DFT results

Formula	Symmetry	Functional	Bulk modulus [GPa]	experiment
huanzalaite (magnesium tungstate)	-	PBEsol, under hydrostatic pressure	142	bulk modulus = 160 GPa (wolframite, powder, high-pressure x-ray diffraction)
L12 NbRh3	-	revTPSS	284	-
trinickel silicide	Pm-3m	OFR2	242	-
h-lutetium manganite	P6_3cm	r2SCAN	171	-
α-BeH2	Ibam	PET-OMAD, Reuss's bound at 300 K, on a structure that the potential relaxed and DFT didn't	21	-
alpha-antimony telluride	-	r2SCAN, Reuss's bound, as under hydrostatic pressure	12	bulk modulus = 40 GPa (equation of state with B' = 4.0)
PrRu4P12	Im-3	HSE06	186	bulk modulus = 207 GPa (give or take 12, at room temperature, by x-ray diffraction under pressure, on a powder)
diiron phosphide	P-62m	MS2	218	bulk modulus = 165 GPa (powder)
Mg3Al2Si3O12	Ia-3d	optB86b-vdW	165	bulk modulus = 174.3 GPa (pyrope, 298 K)
bromellite (beryllium oxide)	-	LAK	220	bulk modulus = 220.1 GPa (298 K, isothermal)
NiSO4·H2O	C2/c	HSEsol	71	bulk modulus = 63.4 GPa (single crystal, single-crystal XRD in a diamond-anvil cell to 2.3 GPa)
AlB2-type ZrB2	P6/mmm	HSEsol	261	bulk modulus = 215 GPa (AlB2 type)